Calculated properties

Experimentally, SnS (Pnma) has a smallest direct gap of 1.3 eV (orthorhombic). GW (G0W0 from PBE) gives alpha-SnS (remark: doubtful) a theoretical E_g^dir of 1.211 eV. HSE06@PBE predicts that Al1 Ga5 P6 (space group #156) (lattice fixed to that of Ga5AlAs6) has a theoretical E_g^dir of 1.414 eV. LAK predicts that K2SnWO6 (space group Fm-3m) has a theoretical E_g^dir of 3.335 eV. r2SCAN+rVV10 gives Bi2 Sb2 Se3 Te3 (space group #6) (-1% equibiaxial strain in (001)) a theoretical E_g^dir of 0.354 eV. Experimentally, Al2 Ga1 N3 (alloy, P63mc) has a band gap of 4.87 eV (film, optical transmittance and reflectance). GGA-PBE gives Al2 Ga1 N3 (space group #59) a theoretical E_g^dir of 2.741 eV. HSE03 gives Hf1 S4 Ti1 (space group #164) a theoretical E_g^dir of 0.974 eV. In the lab, La1 O3 Sc1 (Pnma) shows a band gap of 6.0 eV (onset of optical conductivity). SCAN gives La1 O3 Sc1 (space group #156) a theoretical E_g^dir of 3.030 eV. GGA-PBEsol predicts that Hf2 Na1 O6 Sb1 (space group #121) has a theoretical E_g^dir of 1.833 eV. rSCAN predicts that Al1 Nb1 O6 Sr2 (space group #123) has a theoretical E_g^dir of 1.302 eV. GGA-PBE gives Al3As2Sb (space group Imm2) (+2.4% uniaxial strain along [100], other dimensions held) a theoretical E_g^dir of 1.187 eV. PBE+D3(BJ) gives Mo1 S1 Se3 W1 (space group #156) (-2.25% equibiaxial strain in (0001)) a theoretical E_g^dir of 1.609 eV. In the lab, unstrained ZnSnO3 (R-3) shows a band gap of 3.7 eV (powder, optical absorption). revPBE+D3(BJ) gives ilmenite ZnSnO3 (+0.5% equibiaxial strain in (10-10)) a theoretical E_g^dir of 1.557 eV.